Calculated properties

CsBa2Nb3O10 in P4/mmm, neutral Ba vacancy, 32-atom cell / r2SCAN / calculated widest gap near the Fermi level: 1.188 eV / calculated gap between filled and empty levels: 0.000 eV [experiment: undoped CsBa2Nb3O10 (P4/mmm): band gap 3.25 eV (powder, diffuse reflectance)]
orthorhombic Y-Ni-Cu compound YNiCu in Pmma, No. 51, neutral Ni vacancy, 24-atom simulation cell, with respect to the elemental phases / LDA (remark: doubtful: it includes the strain energy of another functional's geometry) / formation energy: 1.1 eV
Zr3TiVN5 in Imm2, (010) surface, 4.4 Å film / PBEsol (remark: not the ground state) / magnetic moment: 0.1 μB/atom
RuNi5 in Pmmn / PET-OMat-S (machine-learned potential) / formation energy: 0.1 eV/atom
orthorhombic ordered Ga$_{0.2}$Al$_{0.8}$P$_{0.8}$As$_{0.2}$ in Imm2, No. 44 / HSE06 / volume: 21 Å³/atom
triclinic H$_2$MnPO$_5$ in P$\bar{1}$, No. 2 / HLE17 / net spin moment of the cell: 15.98 μB / largest spin moment on one atom: 3.886 μB
ScOI (scandium oxyiodide), S-for-O substitution (site 2 of 2) in a sheet, 1-in-8 replacement / r2SCAN / lattice constant a: 4.004 Å / lattice constant b: 7.317 Å / height between the outermost atoms: 6.473 Å / mean distance from the doped site to its 4 nearest neighbours: 2.404 Å / change in area per atom: 4.838 %
tetragonal CuThAsO in P4/nmm, No. 129, (100) slab, film 5.9 angstroms in thickness / PBEsol / surface energy: 1.5 J/m2